Task: estimate the r2SCAN+U result for FeIn3Ti2O10 (P21).
Answer: largest atomic moment 3.92 μB, magnetisation 0.00 T and lead of parallel spins over the best other order -9 meV per magnetic atom

Q: What does r2SCAN+rVV10 give for hexagonal Sc$_{5}$Te$_{3}$ (No. 193)?
A: The largest atomic moment is 0.20 μB, the magnetisation is 0.00 T, the size of the spin polarisation at Fermi level is 0.00 % and the lead of parallel spins over the best other order is -6 meV per magnetic atom.

Q: What does r2SCAN+rVV10 give for rhombohedral yttrium monochloride (YCl) (No. 166) (remark: the magnetic order is undecided)?
A: The largest atomic moment is 0.27 μB, the magnetisation is 0.18 T, the size of the spin polarisation at Fermi level is 80 % and the lead of parallel spins over the best other order is 1 meV per magnetic atom.

Task: estimate the r²SCAN result for O3-TiNaO$_{2}$ (remark: the magnetic order is undecided).
Answer: largest atomic moment 0.67 μB, magnetisation 0.00 T, size of the spin polarisation at Fermi level 0.00 % and lead of parallel spins over the best other order -2 meV per magnetic atom

Q: What does r²SCAN give for cubic Os$_{4}$Zr$_{11}$ (No. 225) (remark: the magnetic order is undecided)?
A: The largest atomic moment is 0.10 μB, the magnetisation is 0.00 T, the size of the spin polarisation at Fermi level is 6 % and the lead of parallel spins over the best other order is 0.0 meV per magnetic atom.

Q: What does r2SCANh give for orthorhombic Sn$_{7}$Hf$_{8}$O$_{32}$N (No. 69)?
A: The largest atomic moment is 0.15 μB and the magnetisation is 0.02 T.

Q: What does r2SCAN+U+rVV10 give for rhombohedral manganese(II) titanate (MnTiO$_{3}$) (No. 161)?
A: The largest atomic moment is 4.14 μB, the magnetisation is 0.00 T and the lead of parallel spins over the best other order is -22 meV per magnetic atom.
In experiments on MnTiO3 (R3c), the ordered moment is 3.9 μB (for Mn, 2 K, neutron diffraction).

Task: estimate the r2SCAN+rVV10 result for orthorhombic SnNi$_{5}$Lu (No. 62) (remark: the magnetic order is undecided).
Answer: largest atomic moment 0.38 μB, magnetisation 0.13 T, size of the spin polarisation at Fermi level 21 % and lead of parallel spins over the best other order -1 meV per magnetic atom